Simulation summary

## AlN:Ca,Si (16.7 and 16.7 cat%, respectively), layered hexagonal structure with the layers fixed flat, zero stress, one Al32Ca8Si8N48 special quasirandom structure (SQS)
DFT-PBEsol results
remark: not checked against measurements
a-axis length: 3.380 Å
c lattice parameter: 4.270 Å

## δ-Al3Ni2
RPBE results
unit cell dimension a: 4.0734 Å
unit-cell parameter c: 4.9448 Å
experiment: a = 4.036, c = 4.9 Å

## (Al, Nb) co-doped Ruddlesden-Popper Sr4Ti3O10 (1 Al and 1 Nb on Ti sites per 2 formula units), lowest arrangement found, stress-free, space group Cmmm, the ideal Ruddlesden-Popper cell's axes a ≤ b
DFT-PBEsol results
remark: not checked against measurements; its symmetry isn't settled
unit-cell dimension a: 3.883 Å
length of lattice vector b: 3.883 Å
unit cell parameter c: 28.052 Å
V/f.u.: 211.50 Å³
⟨B–X–B⟩ angle (B = octahedral cation, X = bridging anion): 179.0 deg

## Al7Au3Lu [R-3c]
DFT-r2SCAN results
a_hex: 8.018 Å
hexagonal lattice constant c: 20.892 Å